Calculated properties

Q: What does PET-OMAD-S+D3(BJ) (machine-learned potential) give for AlYO₃ (#156) (at p = 6 GPa)?
A: The volume is 10.9 Å³ per atom.
Experimentally, AlYO3 (P63/mmc) at ambient pressure has a volume of 12.34 Å³/atom (diffraction).

Q: What does PW91 give for SrHgPI (#25)?
A: The volume is 34.5 Å³ per atom.

Q: What does MACE-MPA-0 (machine-learned potential) give for ordered PbS₀.₅Se₀.₅ (#59)?
A: The volume is 28.8 Å³ per atom.

Q: What does DFT (PBE) give for TaNi₃GeSi₃ (#6) ((001) in-plane biaxial strain of +0.75%)?
A: The volume is 13.8 Å³ per atom.

Q: What does PET-OMat-S (machine-learned potential) give for Ba₄Y₂ScInSe₁₀ (#8)?
A: The volume is 30.9 Å³ per atom.

Q: What does MACE-MPA-0 (machine-learned potential) give for Ca₃In (#225) ((001) in-plane biaxial strain of -1%)?
A: The volume is 31.7 Å³ per atom.

Q: What does PBE+D3(BJ) give for ordered Hf₀.₇₅Zr₀.₂₅S₁.₂₅Se₀.₇₅ (#8) ((100) in-plane biaxial strain of +0.5%)?
A: The volume is 23.0 Å³ per atom.

Task: estimate the rSCAN result for Te (tellurium) (#221).
Answer: volume 32.3 Å³ per atom
In the lab, Te (P3121) shows a volume of 33.94 Å³/atom (diffraction).